PET-OMAD-S (machine-learned potential) run on TiTa2Mo4 (C2/m) finished: polycrystalline shear modulus in the Voigt-Reuss-Hill approximation = 65.27 GPa, Young's modulus (Voigt–Reuss–Hill average) = 176.9 GPa, VRH Poisson's ratio = 0.355, aggregate compressional wave velocity V_P = 4.967 km s⁻¹, polycrystalline shear wave velocity = 2.355 km s⁻¹, θ_D^el = 313.1 K
PBEsol run on LiAgSc2Se4 (I-4) finished: static dielectric constant κ = 9.0
PBEsol run on Be₂Cd₃SSe₄ (I4̄m2), with the lattice vectors of Be₂Zn₃SSe₄ finished: calculated min. direct gap = 1.228 eV
r²SCAN run on Ni₅CoCu₄Bi₂ (Cm) (remark: doubtful: it relaxed to a cell whose proportions differ from the given one's by over 8%) finished: magnetization M = 0.26 μB/atom
mBEEF run on Ca₂Pd₃AgGa₄ (P4̄m2), -1% biaxial strain parallel to (001) finished: mean density of states in a window of roughly ±0.2 eV centred on E_F = 0.471 states/eV per atom
r²SCAN run on La2Lu2In2O (I4/mmm) finished: mean density of states in a window of roughly ±0.2 eV centred on E_F = 0.473 states/eV per atom, polycrystalline shear modulus in the Voigt-Reuss-Hill approximation = 40.55 GPa, Young's modulus (Voigt–Reuss–Hill average) = 100.1 GPa, C11 = 126.1 GPa, C12 = 50.25 GPa, C13 = 28.46 GPa
r²SCAN run on Ta₆PtAl (Pm3̄) finished: VRH Poisson's ratio = 0.291, aggregate compressional wave velocity V_P = 4.764 km s⁻¹, polycrystalline shear wave velocity = 2.586 km s⁻¹, θ_D^el = 332.1 K
MACE-MPA-0 (machine-learned potential) run on Sc₃YSe₃S₃ (R3) finished: volume per atom = 23.9 Å³/atom
rVV10 run on C₈H₆I₂N₂ (Pca2₁) finished: calculated min. direct gap = 2.269 eV
r²SCAN run on LuGa3 (I4/mmm) finished: formation enthalpy = -0.46 eV/atom; vs measured: LuGa3 (Pm-3m): formation enthalpy = -209 kJ/mol (high-temperature direct synthesis calorimetry)
r²SCAN run on Sc₂MnNi₂ (Immm) (remark: not the ground state) finished: mean density of states in a window of roughly ±0.2 eV centred on E_F = 0.683 states/eV per atom, spin polarization P close to the Fermi level = 2.30 %, maximum local spin moment = 3.780 μ_B
r²SCAN run on Cs₂CaZn₂S₄ (C2/m), with the lattice vectors of Cs₂CaCd₂S₄ finished: bulk modulus B = 19 GPa